Task: estimate the r2SCAN result for the zirconium tin nitride Zr2SnN (P6_3/mmc, No. 194).
Answer: volume 17 Å³/atom

Task: estimate the HSE06 result for InNbO4 (C2/m).
Answer: volume 14 Å³/atom
In experiments on InNbO4 (P2/c), the volume is 11.96 Å³/atom (diffraction).

Task: estimate the r²SCAN+rVV10 result for CaTe2O5 (P2_1/c, No. 14).
Answer: volume 17 Å³/atom
As measured, CaTe2O5 (P21/c) has a volume of 16.87 Å³/atom (293 K, diffraction).

Q: What does r²SCAN+rVV10 give for the palladium tantalum sulfide PdTa3S6 (P6_322, No. 182) (nonmagnetic calculation)?
A: The volume is 18 Å³/atom.

Q: What does r2SCAN give for the calcium iridium gallium silicide CaIr2GaSi (P4/nmm, No. 129)?
A: The volume is 17 Å³/atom.

Task: estimate the r2SCAN result for Pb8In15GaO40 (Cm).
Answer: volume 15 Å³/atom

Q: What does HSE06+D3 give for ZnCu2SiTe2Se2 (P1, No. 1)?
A: The volume is 23 Å³/atom.

Task: estimate the r²SCAN+rVV10 result for the scandium magnesium carbide Sc6Mg2C (Fm-3m, No. 225).
Answer: volume 22 Å³/atom

Task: estimate the HSEsol result for Al7Mg16Ag8SbTe32 (I-42m, No. 121).
Answer: volume 32 Å³/atom

Task: estimate the r²SCANh result for Ba8Pt8CrTe7O48 (P312) (no spin).
Answer: volume 15 Å³/atom

Q: What does HSE06+D3 give for SnIn5Sb3Te (P1, No. 1)?
A: The volume is 34 Å³/atom.

Task: estimate the r²SCAN+rVV10 result for monoclinic VInO4 (C2/m, No. 12).
Answer: volume 14 Å³/atom
Experimentally, VInO4 (Cmcm) has a volume of 13.53 Å³/atom (diffraction).

Task: estimate the r2SCAN result for Ba16MnHf7O32 (P4/mmm).
Answer: volume 16 Å³/atom

Task: estimate the r2SCAN result for the gadolinium aluminum silicide GdAl2Si2 (P-3m1, No. 164).
Answer: volume 20 Å³/atom
Experiment gives GdAl2Si2 (P-3m1) a volume of 20.26 Å³/atom (diffraction).

Task: estimate the PBEsol result for rock-salt MgS (Fm-3m).
Answer: volume 17 Å³/atom
When it is measured, the volume is 17.61 Å³/atom (diffraction).

Task: estimate the r²SCANh result for the barium calcium tin oxide BaCa23Sn4O32 (Cmmm, No. 65).
Answer: volume 15 Å³/atom

Q: What does HSEsol give for the barium magnesium cadmium telluride BaMg7Cd24Te32 (Fmm2, No. 42)?
A: The volume is 34 Å³/atom.

Q: What does r2SCAN give for delta-Cr?
A: The volume is 11 Å³/atom.
In the lab, Cr (Im-3m) shows a volume of 11.99 Å³/atom (diffraction).

Task: estimate the r²SCAN+rVV10 result for Hf2Se3S3 (Pm).
Answer: volume 22 Å³/atom

Q: What does r²SCAN+U give for the barium yttrium iron oxide BaYFeO4 (Pnma, No. 62)?
A: The volume is 14 Å³/atom.
When it is measured, the volume is 13.70 Å³/atom (295 K, diffraction).

Q: What does r²SCAN+rVV10 give for the thallium niobium selenide TlNb6Se8 (P-3, No. 147)?
A: The volume is 20 Å³/atom.

Q: What does r²SCANh give for the yttrium scandium nitride Y2ScN3 (P-3m1, No. 164)?
A: The volume is 14 Å³/atom.

Task: estimate the HSE06 result for PbSb2O6-type SrSb2O6.
Answer: volume 15 Å³/atom
As measured, it has a volume of 14.35 Å³/atom (294 K, diffraction).

Q: What does r²SCAN+rVV10 give for chalcopyrite SnMgP2?
A: The volume is 25 Å³/atom.